Computed values

rVV10 gives A15 V3Pb a volume per atom of 16.1 Å^3/atom. Experimentally, it has a volume of 15.04 Å³/atom (diffraction).